Simulation summary

Crystal & Symmetry & Case & Theory & Remark & Result & experimental value \\
\hline
trigonal WTiSe3Te & P-3m1, #164 & - & r2SCAN+rVV10 & - & density 7.245 g/cm³; mean distance to the nearest neighbour 2.586 Å; lattice constant a 3.454 Å; lattice constant c 26.45 Å; mean distance from the Ti site to its 6 nearest neighbours 2.563 Å & - \\
orthorhombic Mo2Pd3Au3 & Pmmn, #59 & - & PBEsol+DMFT & - & largest lasting moment of a d shell in the paramagnet 1.396 μB; largest instantaneous moment of a d shell 2.316 μB; mass enhancement of the quasiparticles 1.745 & - \\
trigonal MoRu6Co3 & P3m1, #156 & +2% (10-10) biaxial strain & DFT (PBEsol) & - & net magnetic moment 0.40 μB per atom & - \\
monoclinic C2H12B2N2 & P21/c, #14 & - & HSE06 hybrid DFT & doubtful & mean electron effective mass 1.23 electron masses & - \\
trigonal HfZrMoTe6 & P3m1, #156 & - & TPSS & - & computed band gap 0.00 eV & - \\
orthorhombic TiSe3 & Cmcm, #63 & - & r2SCAN+D3(BJ) & - & density of states within about 0.2 eV of the Fermi level 0.066 states/eV per atom & - \\
rhombohedral PbSrSbBr & R3m, #160 & - & HSE06 hybrid DFT & - & computed band gap 1.53 eV & - \\
orthorhombic IrF4 & Fdd2, #43 & +0.5% (100) biaxial strain & MACE-MPA-0 (machine-learned potential) & doubtful: it relaxed to a cell whose proportions differ from the given one's by over 8% & volume 14.3 Å³ per atom & - \\
rhombohedral Sr2SBr2 & R-3m, #166 & - & DFT-LDA & doubtful: it includes the strain energy of another functional's geometry & formation energy -2.35 eV per atom & - \\
α-cristobalite SiO2 & - & - & BEEF-vdW & without LO-TO splitting & highest zone-center phonon frequency 1152 cm⁻¹ & highest zone-centre phonon 1196 cm⁻¹ (powder, infrared spectroscopy) \\
monoclinic MnFe3PtNi3 & Cm, #8 & +1.2% shear deformation between [010] and [001] & r2SCAN meta-GGA & not the ground state; doubtful & energy relative to the unstrained cell 0.420 meV/atom; shear stress 0.900 GPa & - \\
orthorhombic ordered In0.75Ga0.25Te & Pmmm, #47 & - & r2SCAN meta-GGA & - & longest distance from Te to its first shell of neighbours 3.103 Å & - \\
Al3PAs2 & I-4m2 & - & DFT (PBEsol) & doubtful & mean electron effective mass 0.32 electron masses & - \\
epsilon-Ti2N & P42/mnm & +1.2% biaxial strain in the (110) plane & GFN1-xTB (tight binding) & - & volume 12.4 Å³ per atom & unstrained Ti2N (P42/mnm): volume 12.37 Å³/atom (diffraction) \\
orthorhombic CH4N2O & Pnma, #62 & - & HSE06+D3 & - & volume 8.2 Å³ per atom & - \\
zircon-type LuVO4 & I41/amd, #141 & - & DFT (PBEsol) & doubtful & hole mass (harmonic mean over directions) 6.748 m_e & - \\